1. ordered InP0.375As0.25Sb0.375 (Cm, #8), neutral In vacancy (V_In) (site 8 of 8), 48 atoms per supercell: AM05 (remark: doubtful) total spin magnetic moment of the cell 0.002 μB, highest spin moment of any atom 0.000 μB
2. CaWO4 (I41/a, #88), Sb substituting for W (Sb_W), 25% Sb-doped: LAK total spin magnetic moment of the cell 1 μB, highest spin moment of any atom 0.224 μB
3. Ti2TaW2Mo4 (C2/m, #12): EV93 density of states within about 0.2 eV of the Fermi energy 0.762 states/eV per atom
4. (100)-oriented ordered ZrIn0.5Al0.5 surface (I-4m2, #119), thickness t = 8.3 Å: HSE06 (remark: doubtful: it includes the strain energy of another functional's geometry) surface energy γ 1.74 J m-2
5. ordered Ga0.75Al0.25BN2 (P3m1, #156), Si substituting for B (Si_B) (site 2 of 4), 25% Si-doped: TASK highest spin moment of any atom 0.120 μB
6. Ca5Mg4Y (P4/mmm): r²SCAN+SOC calculated energy gap 0.00 eV
7. ordered Sc0.375In0.375Al0.25N (P3m1, #156), Co substituting for Al (Co_Al) (site 2 of 2), 1 out of 4: HSE06 calculated gap between the highest occupied and lowest unoccupied levels 2.405 eV, total spin magnetic moment of the cell 4 μB, highest spin moment of any atom 2.926 μB
8. (110)-oriented YCrO4 surface (I41/amd, #141), thickness t = 5.0 Å: BLYP highest spin moment of any atom 0.886 μB
9. (0001)-oriented TaRh3 surface (P63/mmc, #194), thickness t = 8.8 Å: HISS (remark: doubtful: it includes the strain energy of another functional's geometry) surface energy γ 2.74 J m-2
10. Co3Pd2Ni3 (P3m1): EAM (force field) single-crystal elastic constant C44 46.58 GPa, Voigt-Reuss-Hill Poisson ratio ν_VRH 0.344
11. Mn2PtPd (Pmmm), (110) surface, 8.9 Å film: MS1 (remark: not the ground state) magnetization M 2.30 μB per atom
12. TaTiMn4Al2 (P4/mmm): LDA (remark: doubtful: it includes the strain energy of another functional's geometry) mixing enthalpy with respect to Fm-3m TiMn2Al and Fm-3m TaMn2Al -1.791 meV atom⁻¹
13. Ni3Sn-type Ti3In, Si substituting for In (Si_In), 1 out of 6: LDA (remark: doubtful: it includes the strain energy of another functional's geometry) substitution energy -1.30 eV
14. In3Al2P5 (C2/m): PBEsol atomic volume 18.6 Å³ per atom
15. H2CuSeO5 (P-1, #2), neutral F interstitial defect (F_i), relative to the pure elements, supercell of 36 atoms: SevenNet-0 (machine-learned potential) formation enthalpy -0.58 eV
16. InGa6P2As5 (Cm, #8), neutral As vacancy (V_As) (site 4 of 5), 42 atoms per supercell: LDA calculated largest gap near E_F 0.303 eV, calculated gap between the highest occupied and lowest unoccupied levels 0.000 eV
17. RbCl (R3m), S substituting for Cl (site 2 of 2), 25% S: r²SCAN a-axis lattice constant 4.490 angstrom, c lattice constant 25.04 angstrom, average distance from the dopant site to its 6 nearest neighbors 3.431 angstrom, relative change in mean atomic volume 0.900 %
18. (101)-oriented RaMnSbF surface (P4/nmm, #129), thickness t = 8.2 Å: r²SCAN (remark: not the ground state; doubtful) work function φ 1.88 eV
19. Li2SnS2Se (Cmc21, #36): HSE06 a-axis lattice constant 12.16 angstrom, cell parameter along the b axis 7.011 angstrom, c lattice constant 6.578 angstrom, mass density 3.264 g cm⁻³, average distance from each atom to its closest neighbor 2.411 angstrom, Sn–neighbour distance averaged over the 4 closest atoms 2.468 angstrom
20. Ti3W4 (R-3m), (0001) surface, 12.7 Å film: HSE06 work function φ 4.52 eV
21. (100)-oriented NbWMo2 surface (Immm, #71), thickness t = 11.1 Å: HISS calculated energy gap 0.00 eV
22. Ba2MnTe3 (Pnma, #62), Sb substituting for Te (Sb_Te) (site 3 of 3), 1 out of 24: PBEsol (remark: not the ground state) calculated largest gap near E_F 0.329 eV, calculated gap between the highest occupied and lowest unoccupied levels 0.000 eV
23. InSb5Se4Te5 (Cm, #8), free-standing 2D crystal, 2 monolayers: rVV10 electron band mass 0.15 mₑ
24. Mg3TiRh4 (R-3m), (10-10) surface, 3.8 Å film: HSE06 work function φ 3.98 eV
25. CsO4Br (I41/amd, #141): HSE06 a-axis lattice constant 5.832 angstrom, c lattice constant 15.00 angstrom, mass density 3.605 g cm⁻³, average distance from each atom to its closest neighbor 1.883 angstrom, shortest interatomic distance d_min 1.609 angstrom [expt.: a = 5.751, c = 14.821 Å (diffraction)]
26. ordered BaIrAl0.5In3.5 (P2/m, #10): PET-OMat-S (machine-learned potential) bulk elastic modulus 49 GPa
27. In2GaAl2BAs6 (Cm): SOGGA11 formation energy -0.20 eV atom⁻¹
28. (11-20)-oriented TaTi2SiC4 surface (P3m1, #156), thickness t = 4.9 Å: AM05 work function φ 3.59 eV
29. Ti2CrCo (P4/mmm), neutral Co vacancy, 32-atom cell, from the pure elements: PBEsol formation enthalpy 1.91 eV
30. alpha-OsP4, neutral P vacancy (V_P) (next to 2 Os and 2 P), P-rich environment, 30 atoms per supercell: r²SCAN formation enthalpy 3.56 eV
31. Au3Ag9Sn4 (P3m1, #156): HSE06 density of states within about 0.4 eV of the Fermi energy 0.246 states/eV per atom
32. Co2Al3 (I4/mmm): PET-OMat-S (machine-learned potential) bulk elastic modulus 145 GPa